Simulation summary

When ordered AlAs0.5Sb0.5 in P3m1, trigonal is calculated with PET-MAD-S 1.6 (machine-learned potential), the lowest ω_opt(Γ) (< 0 if imaginary) is 64.13 cm-1, the lattice thermal conductivity (κxx + κyy + κzz)/3 at 300 K is 36.49 W/m-K, the 300 K lattice thermal conductivity (LTC) transverse to the c axis is 38.66 W/m-K, the lattice contribution to the c-axis thermal conductivity at 300 K is 32.16 W/m-K and the average κL at 300 K (isotopically pure) is 37.21 W/m-K.
When Ge5SSe2Te2 in I4mm, tetragonal is calculated with HSE06, the computed band-gap energy is 0.54 eV.
When CuIn3P2S2 in P-4m2, tetragonal is calculated with PET-OMat-S (machine-learned potential), the K0 is 61 GPa.
We ran HSE06 on cobalt distannide in I4/mcm, tetragonal and found that its cell volume per atom is 17.7 Å3/atom. Experimentally, it has a volume of 18.42 Å³/atom (diffraction).
We ran PBEsol on AsAt3 in R-3 (remark: doubtful: it includes the strain energy of another functional's geometry) and found that its formation energy is -0.25 eV atom⁻¹.
When κ-Co3AlC in Pm-3m, cubic is calculated with r2SCAN (remark: without LO-TO splitting), the highest optical phonon frequency at Γ is 667 cm-1.
When Ca2AlGaSb2O10 in C2, monoclinic is calculated with MACE-MPA-0 (machine-learned potential), the cell volume per atom is 13.1 Å3/atom.
When Zn5CdS4Te2 in Cm is calculated with Stillinger-Weber (force field), the K0 is 80 GPa.
We ran r2SCAN on Au6TeO6 in R-3, rhombohedral (remark: doubtful) and found that its formation energy is -0.19 eV atom⁻¹.
We ran r2SCAN on YZrB4 in P6/mmm, hexagonal and found that its ab-plane electron-phonon resistivity at 300 K is 8.407 micro-ohm cm, its EPC constant λ is 0.280 and its electronic mean free path at T = 300 K is 15.51 nm.
We ran r2SCAN+SOC on CaPdCuP2 in I-4m2, tetragonal and found that its cell volume per atom is 16.0 Å3/atom.
We ran PBEsol+DMFT on Tl3VSe4 in I-43m and found that its largest local d moment surviving at long times in the paramagnet is 0.031 μB and its largest unscreened (instantaneous) d-shell local moment is 1.760 μB.
We ran SevenNet-0 (machine-learned potential) on CuAl3As2Se2 in P-4m2, tetragonal and found that its cell volume per atom is 22.8 Å3/atom.
We ran HSE06 on Cu2SiO3 in Imm2, orthorhombic (remark: doubtful) and found that its computed direct gap Eg,dir is 1.450 eV.
We ran DD-RSH-CAM on Ba2ZrPdO6 in Fm-3m and found that its computed band-gap energy is 3.61 eV.
We ran PET-OMAD-S (machine-learned potential) on tungsten diboride in R-3m, rhombohedral (remark: without LO-TO splitting) and found that its highest optical phonon frequency at Γ is 909 cm-1.
When HfIrAgSn in I-4m2, tetragonal is calculated with PBEsol (remark: doubtful: the cell is unstable against strain in DFT), the C11 is 237.1 GPa, the C12 is 118.1 GPa, the C13 is 161.9 GPa, the C33 is 199.1 GPa and the C44 is 70.76 GPa.
We ran SCAN on Si2Ge3C in Imm2, orthorhombic (-0.5% biaxial strain in the (001) plane) and found that its computed band-gap energy is 0.00 eV.
When V5Cr in P4/mmm, tetragonal is calculated with r2SCAN, the lowest ω_opt(Γ) (< 0 if imaginary) is -45.07 cm-1.
When PdSn2 in Pnnm, orthorhombic is calculated with MACE-MPA-0 (machine-learned potential), the K0 is 68 GPa.
We ran PET-MAD-S 1.6 (machine-learned potential) on LaYCu2Ga2 in P-3m1, trigonal and found that its C44 is 26.18 GPa, its isotropic Poisson ratio (VRH) is 0.318, its longitudinal sound velocity vl (polycrystalline) is 4.005 km/s, its transverse sound velocity vt of the polycrystalline aggregate is 2.068 km/s and its Debye temperature ΘD from the average sound velocity is 251.1 K.
When NbSnSSe3 in P3m1, trigonal is calculated with HSE06+D3(BJ), the electronic DOS in a window of about ±0.2 eV centered on the Fermi energy is 0.469 states/eV per atom.
When ordered Mg0.25Zn0.75Se in P-43m, cubic is calculated with r2SCAN, the lattice constant a is 5.735 angstrom, the theoretical density is 4.722 g/cc and the mean nearest-neighbour (NN) spacing is 2.474 angstrom.
We ran SevenNet-0 (machine-learned potential) on SrCaS4 in P2/c and found that its lowest ω_opt(Γ) (< 0 if imaginary) is 37.68 cm-1.